Calculated properties

1. Hg3CdSeTe3 in #25, on the lattice of Hg3ZnSeTe3: DFT (PBEsol) (remark: without LO-TO splitting) top optical phonon 174 cm-1
2. InB2N3 in #156: SCAN0 calculated smallest direct gap 2.039 eV
3. Cu2Te2Se in #12, on the lattice of Ag2Te2Se: DFT (LDA) calculated band gap 0.00 eV
4. Ga2AlN2Sb in #8: HSE12s calculated band gap 0.00 eV
5. TiTaN2 in #59: DFT (PBEsol) (remark: without LO-TO splitting) top optical phonon 690 cm-1
6. SrAuAg in #187: DFT (PBEsol) elastic Debye temperature 167.1 K
7. PtAu in #166, on the lattice of PtPd: HSE03 density of states within about 0.2 eV of the Fermi level 0.378 states/eV per atom, mean Fermi velocity 9.370 10⁵ m/s
8. Co2NiAl3 in #12: HISS+SOC volume 11.5 Å³/atom
9. Cd4MgZnSe5Te in #8, -1% biaxial strain in the (001) plane: DFT (PBEsol) energy relative to the unstrained cell 1.120 meV/atom, mean in-plane stress, positive in tension -0.650 GPa
10. BaPt2Cu2 in #139: DFT (r2SCAN) volume 19.8 Å³/atom
11. Na4GaI5 in #87: hybrid DFT (HSE06) mean electron mass 0.36 m_e
12. Zn6S5O in #6: SevenNet-0 (machine-learned potential) volume 18.8 Å³/atom
13. TiNiSi4 in R-3m, +1.5% uniaxial strain along [11-20]: DFT (r2SCAN) density of states within about 0.2 eV of the Fermi level 0.328 states/eV per atom, energy relative to the unstrained cell 1.767 meV/atom, uniaxial stress, positive in tension 2.514 GPa
14. Cd2BeSeTe2 in #156: DFT (r2SCAN) lowest optical phonon at the zone centre (negative if imaginary) 27.07 cm⁻¹, mean lattice thermal conductivity at 300 K 4.271 W/(m K), lattice thermal conductivity across the c axis at 300 K 4.514 W/(m K), mean lattice thermal conductivity at 300 K with a single isotope of each element 4.355 W/(m K)
15. Sc2InAl2N5 in #12: r2SCAN+D3(BJ)-ATM (remark: doubtful: it includes the strain energy of another functional's geometry) energy of formation -1.37 eV/atom
16. KNaSb2O4 in C2: DFT (PBEsol) (remark: doubtful: the cell and its end members may not have kept one structure) energy of mixing from KSbO2 and NaSbO2 in the C2/c structure 14.79 meV/atom
17. SrPdH4 in #71: PBEsol+SOC calculated band gap 1.29 eV
18. ferroelectric lithium metaniobate in #161, +0.5% biaxial strain in the (11-20) plane: evGW@r2SCAN calculated smallest direct gap 5.995 eV; vs experimental value: unstrained LiNbO3 (R3c): smallest direct gap 3.8 eV (single crystal, optical absorption)
19. BNbO4 in #216: DFT (PBEsol) energy of formation -2.53 eV/atom
20. Cd2STe in #166, at 2 GPa: r2SCAN+rVV10 density of states within about 0.2 eV of the Fermi level 0.191 states/eV per atom, mean Fermi velocity 4.884 10⁵ m/s
21. Mg2Si in Fm-3m, +1.5% biaxial strain in the (110) plane: B3LYP volume 22.0 Å³/atom; vs experimental value: unstrained Mg2Si (Fm-3m): volume 21.34 Å³/atom (diffraction)
22. Au4In2Sn3BiSb2 in #121: MS1 volume 25.1 Å³/atom
23. Cs2CaTeS in #46: optB88-vdW energy of formation -1.52 eV/atom
24. 27R-carborundum, +3% uniaxial strain along [1-100]: SOGGA volume 10.5 Å³/atom; vs experimental value: unstrained SiC (27-layer polytype, R3m): volume 10.34 Å³/atom (diffraction)
25. InGaPAs in #160: PET-MAD-S 1.6 (machine-learned potential) volume 24.3 Å³/atom
26. V2TaSi2 in P4/mbm: hybrid DFT (HSE06) (remark: doubtful: the average over energy may be far from the value at the Fermi level itself, and can even change the other way) density of states within about 0.2 eV of the Fermi level 0.482 states/eV per atom
27. B1 lead monotelluride, +2.25% uniaxial strain along [110]: DFT (PBEsol) energy relative to the unstrained cell 2.503 meV/atom, uniaxial stress, positive in tension 1.072 GPa
28. SnPbC3Si3 in #6: DFT (LDA) volume 15.1 Å³/atom
29. AlGa2PSb2 in #119: DFT (PBEsol) calculated band gap 0.45 eV
30. MgCd3Te3Se in #160: DFT (PBEsol) bulk modulus 42 GPa
31. Zn3SSeTe in #8: hybrid DFT (HSE06) energy of formation -0.79 eV/atom
32. Ca2AuCu in #123: DFT (PBEsol) lowest optical phonon at the zone centre (negative if imaginary) 29.96 cm⁻¹, resistivity from phonons at 300 K (in the basal plane) 12.10 μΩ cm, resistivity from phonons at 300 K (along c) 12.14 μΩ cm, electron-phonon coupling constant λ 0.403, electrons' mean free path at 300 K 7.819 nm